DFT results

Within PBEsol, Co3NiFe4 [#229] is found to have a volume per atom of 11.0 A^3/atom.

Ge2PtS2Te [#156] was studied in r2SCAN, where its calculated band gap equals 0.00 eV.

Measurements on SiS2 (Ibam) find a volume of 24.65 Å³/atom (diffraction). orthorhombic silicon(IV) sulfide was studied in r2SCAN+D3(BJ), where its volume per atom equals 24.2 A^3/atom.

FrKCl2 [#166] was studied in revPBE0+SOC, where its calculated band gap equals 6.66 eV.

Within HSE06, Mg2Cd2S3Se [#156] is found to have a calculated band gap of 2.35 eV.

Within PBEsol, MoCu2 [#15] (remark: without LO-TO splitting) is found to have a highest Γ-point phonon frequency of 267 1/cm.

Within PBEsol, Ruddlesden-Popper Sr3Fe2O6 [#139] (+1.5% shear strain between [001] and [110]) (remark: not the ground state) is found to have a near-Fermi-level density of states (DOS, window half-width ≈ 0.4 eV) of 0.418 states/eV per atom, a spin polarisation near the Fermi level of -64.01 %, a largest local spin magnetic moment μ_spin of 3.236 μB, an E_strained − E_unstrained of 0.549 meV per atom and a shear stress σs of 0.887 GPa.

Ta3NbHf2C6 [P3m1] was studied in OFR2, where its volume per atom equals 11.5 A^3/atom.

Ti2TaNi [#123] (on the lattice of Ti2MoNi) was studied in PET-OMat-S (machine-learned potential), where its wavenumber of the lowest-lying optical phonon at the Brillouin zone centre (negative if imaginary) equals 136.6 1/cm.

Measurements on unstrained Ge (Fd-3m) find a volume of 22.63 Å³/atom (298 K, diffraction). hexagonal-diamond germanium [#194] (+3% uniaxial strain along [1-100]) was studied in Tersoff (force field), where its volume per atom equals 23.1 A^3/atom.

Ba2TiPtO6 [#225] was studied in PET-OMat-S (machine-learned potential), where its longitudinal sound velocity vl (polycrystalline) equals 5.927 km s⁻¹, its vt (polycrystal) equals 3.305 km s⁻¹ and its Debye temperature from elastic constants equals 462.4 K.

Within PBEsol, MoTaW4 [Cmmm] is found to have a wavenumber of the lowest-lying optical phonon at the Brillouin zone centre (negative if imaginary) of 148.5 1/cm.

ScZrF6 [Fm-3m] was studied in PBEsol (remark: without LO-TO splitting), where its highest Γ-point phonon frequency equals 534 1/cm.

Within r2SCAN, ordered AlP0.5Sb0.5 [#160] (at 3 GPa) is found to have a volume per atom of 23.8 A^3/atom.

Within r2SCAN+rVV10, HfPbGe2O8 [#47] is found to have a hole effective mass (harmonic mean over directions) of 1.598 m_0.

Within r2SCAN-L, LiCo2Si [#225] is found to have a volume per atom of 10.0 A^3/atom.